Simulation summary

## Cu3Au-type VPt$_{3}$
DFT (r2SCAN) results
electronic density of states near the Fermi level (within about 0.2 eV): 0.917 states/eV per atom
average electron speed at the Fermi level: 3.117 10⁵ m/s
spin polarization near the Fermi level: 58.83 %
largest local spin magnetic moment μ$_{spin}$: 1.720 Bohr magnetons
expt.: VPt3 (phase not stated): ordered moment 1 μB (for V, 1.7 K, atomically ordered)

## (10$\bar{1}$1)-oriented titania surface [P6$_{2}$22], 7.8 Å film
hybrid DFT (HSE06) results
ionization potential: 8.97 eV
expt.: TiO2 (anatase, I41/amd): ionisation energy 7.3 eV (valence band maximum relative to vacuum)

## SnSSe [P3m1], S-site N (N$_{\mathrm{S}}$) (site 1 of 2), 1 in 8
PBE+D3(BJ) results
cell spin magnetic moment: 0.975 Bohr magnetons
largest local spin magnetic moment μ$_{spin}$: 0.380 Bohr magnetons

## β-GaSe [P63/mmc], sheet, 3 layers
LDA+SOC results
ionization potential: 5.51 eV
expt.: GaSe (P-6m2): ionisation energy 5.4 eV (ultraviolet photoemission in ultrahigh vacuum)

## BaNCSCl [P21/m], (010) surface, 7.0 Å film
LAK results
electron affinity (EA): 1.29 eV

## ordered Sn$_{0.5}$Ge$_{0.5}$Bi$_{2}$Te$_{4}$ [C2/m]
vdW-DF-C09 results
remark: doubtful: it includes the strain energy of another functional's geometry
formation energy from the elements: -0.22 eV/atom

## BiAlS$_{3}$ [P3m1], freestanding sheet, 2 layers
HSEsol results
remark: doubtful
electron affinity (EA): 3.41 eV

## ordered Cd$_{0.5}$Hg$_{0.5}$S, (11$\bar{2}$0)-oriented film, about 8 Å thick
DFT-PBEsol results
electron affinity (EA): 4.55 eV

## GaSc$_{2}$N$_{3}$ [P$\bar{3}$m1], Ga-site Sn (Sn$_{\mathrm{Ga}}$), 1 in 4
MACE-MPA-0 (machine-learned potential) results
substitutional energy: 1.32 eV

## AlBNP [P3m1], Al-site Zn (Zn$_{\mathrm{Al}}$), 1 in 9
PBE+D3(BJ) results
substitutional energy: 4.11 eV

## elemental iron, (111)-oriented film, about 8 Å thick, with Ru for the outermost Fe
DFT-PBEsol results
magnetization M: 0.61 μ_B/atom

## Ti$_{2}$Nb$_{2}$CoRu$_{3}$ [Fmmm]
DFT-PBEsol results
mass per unit volume: 9.181 g/cm³
nearest-neighbor distance averaged over all atoms: 2.660 Å
lattice parameter a: 6.153 Å
b lattice parameter: 8.678 Å
c-axis lattice parameter: 8.721 Å
average nearest-neighbor distance around Ru (CN = 8): 2.664 Å

## cadmium metal [Cmcm]
MACE-MPA-0 (machine-learned potential) results
average volume per atom: 23.0 A^3/atom
expt.: Cd (P63/mmc): volume 21.59 Å³/atom (diffraction)

## TiPt$_{3}$, (111)-oriented film, about 9 Å thick, with Ni for the outermost Pt
rVV10 results
electronic density of states near the Fermi level (within about 0.2 eV): 0.662 states/eV per atom

## C49 titanium disilicide [Cmcm], Si-site Ga (Ga$_{\mathrm{Si}}$) (12-fold site), 5% Ga
DFT-PBEsol results
lattice parameter a: 3.524 Å
b lattice parameter: 13.36 Å
c-axis lattice parameter: 3.565 Å
average of the 12 shortest interatomic distances from the doping site: 2.758 Å
ΔV$_{atom}$/V$_{atom}$: 0.552 %

## cobalt triantimonide [Im$\bar{3}$], Co-site Pt (Pt$_{\mathrm{Co}}$), 1 in 8
hybrid DFT (HSE06) results
cell spin magnetic moment: 3 Bohr magnetons
largest local spin magnetic moment μ$_{spin}$: 0.974 Bohr magnetons